DFT results

PET-OMat-S (machine-learned potential) gives CuS2 [Pa-3] a formation energy of -0.10 eV per atom. DFT (r2SCAN) predicts that the neutral Pd vacancy (VPd) (4-fold site) in dipalladium silicide [Pnma] (palladium-rich, 24 atoms/cell) has a formation energy of 1.70 eV. DFT (PBE) predicts that a La-on-Hf substitution (LaHf) in monoclinic hafnium dioxide [P2<sub>1</sub>/c] (on 1 of 8 sublattice sites) has a lattice constant a of 5.267 Å, a lattice constant b of 5.266 Å, a lattice constant c of 5.479 Å, a mean distance from the doped site to its 7 nearest neighbours of 2.419 Å and a change in volume per atom of 5.875 %. DFT (PBEsol) predicts that TlInBi<sub>2</sub> (100) [Pmma] (thickness t = 9.7 Å) has a mean distance to the nearest neighbour of 3.224 Å, a distance between the film's outermost nuclei of 7.674 Å and a shortest distance between two atoms of 3.103 Å. optB88-vdW gives a freestanding sheet of WMoSe<sub>4</sub> [Pmmn] (1 ML) an ionization potential of 5.36 eV. DFT (PBE) predicts that zirconium titanate (001) [P2/c] (thickness t = 5.2 Å) has a surface energy of 0.93 J/m². DFT (r2SCAN) predicts that WZ indium(III) phosphide (11-20) (thickness t = 6.3 Å) has an ionization potential of 5.69 eV. Experiment gives InP (F-43m) an ionisation energy of 5.7 eV (sum of gap and electron affinity). DFT (r2SCAN) gives a N-on-O substitution (NO) in scandium(III) oxide [R-3c] (on 1 of 24 sublattice sites) a substitution energy of 5.60 eV. DFT (PBE) gives a Se-on-Br substitution (SeBr) in CsK<sub>3</sub>Br<sub>4</sub> [Im-3m] (6.25% Se-doped) a lattice constant a of 8.292 Å, a mean distance from the doped site to its 8 nearest neighbours of 3.589 Å and a change in volume per atom of 0.043 %. DFT (PBEsol) gives TaRu<sub>2</sub>Al (110) [P4/mmm] (thickness t = 8.8 Å) a work function of 4.92 eV. DFT (PBE) predicts that InAlO<sub>3</sub> [R3c] has a volume of 10.5 Å³ per atom. GFN1-xTB (tight binding) predicts that Ga4Al4N2As5P [Cm] has a volume of 19.5 Å³ per atom. DFT (PBE) predicts that Si2N2O [Imm2] has a lattice constant a of 2.915 Å, a lattice constant b of 8.892 Å, a lattice constant c of 4.739 Å, a density of 2.709 g/cm³, a mean distance to the nearest neighbour of 1.677 Å and a mean distance from Si to its 4 nearest neighbours of 1.714 Å. Experimentally, Si2N2O (orthorhombic, Cmc21) has a density of 2.81 g/cm³ (theoretical (full) density). HSE06@PBE gives rhombohedral GeSe [R3m] a calculated band gap of 0.40 eV. In experiments on GeSe (Pnma), the band gap is 1.0 eV (single crystal, optical absorption). DFT (r2SCAN) predicts that rock salt barium monotelluride [Fm-3m] has a lattice constant a of 7.064 Å. Measurements on it find a = 6.99 Å (rock-salt, 298 K). PBE+D3 predicts that GeSiO<sub>4</sub> (010) [Pmn2<sub>1</sub>] (thickness t = 17.3 Å) (remark: doubtful: it includes the strain energy of another functional's geometry) has a surface energy of 0.95 J/m². WC predicts that HfSnS<sub>4</sub> (110) [I4<sub>1</sub>/a] (thickness t = 8.8 Å) has an ionization potential of 5.89 eV. DFT (PBEsol) gives a neutral Si-on-Al antisite defect (SiAl) (6-fold site) in sillimanite (Al<sub>2</sub>SiO<sub>5</sub>) (32 atoms per supercell) a calculated widest gap near the Fermi level of 4.644 eV and a calculated gap between filled and empty levels of 0.000 eV. As measured, undoped Al2SiO5 (Pnma) has a band gap of 9.1 eV (single crystal, XPS valence edge plus core-level electron energy loss onset). SevenNet-l3i5 (machine-learned potential) predicts that the neutral Se vacancy (VSe) in Zn<sub>2</sub>SSe [P3m1] (-3% biaxial (0001) strain, 36-atom supercell, elemental reference states) has a formation energy of 2.72 eV. PBE+D3(BJ) gives a freestanding sheet of cadmium(II) chloride [P-4m2] (3 layers thick) a hole mass (harmonic mean over directions) of 1.292 m_e. r2SCAN+D4 predicts that a freestanding sheet of InGaSSe [R3m] (2 layers thick) has a calculated band gap of 1.58 eV. AM05 gives In<sub>6</sub>As<sub>3</sub>SbP<sub>2</sub> (10-10) [P31m] (thickness t = 12.9 Å) an electron affinity of 3.85 eV. RPBE gives rhodium monosilicide (001) [P2<sub>1</sub>/c] (thickness t = 7.7 Å) a work function of 4.48 eV. PW91 predicts that zinc blende aluminium phosphide (110) (thickness t = 9.7 Å) has a calculated band gap of 1.03 eV. Experiment gives bulk AlP (F-43m) a band gap of 2.5 eV (300 K). DFT (PBE) predicts that a slab model of the (110) surface of SrCa<sub>2</sub>F<sub>6</sub> (approx. thickness: 10 Å, orientation: {111} (parent cubic basis), substitution: Br for outermost F) has an ionization potential of 7.56 eV. DFT (r2SCAN) predicts that a sheet of GeBi2Se4 [R3m] (1 layer) (remark: doubtful: it includes the strain energy of another functional's geometry) has a formation energy of -0.31 eV per atom. rigid-ion Morse (force field) gives Li<sub>2</sub>CoTiO<sub>4</sub> [C2/m] (remark: without LO-TO splitting) a highest zone-center phonon frequency of 765 cm⁻¹. DFT (PBE) predicts that Zr<sub>4</sub>CN<sub>3</sub> (11-20) [R-3m] (thickness t = 6.5 Å) has a surface energy of 2.76 J/m². MS2 gives sodium tantalum oxide (100) [Cmcm] (thickness t = 10.8 Å) an electron affinity of 3.56 eV. DFT (PBE) predicts that the (100) surface plane of rutile (titania) (thickness t = 11.6 Å) has a surface energy of 0.63 J/m². In experiments on TiO2 (rutile, P42/mnm), the mean surface energy is 2.2 J/m² (anhydrous surface). MS2 predicts that NaScSTe (11-20) [R3m] (thickness t = 6.0 Å) has a calculated band gap of 1.27 eV. DFT-LDA predicts that SrCa3Zn2W2O12 [P1] has a volume of 11.5 Å³ per atom.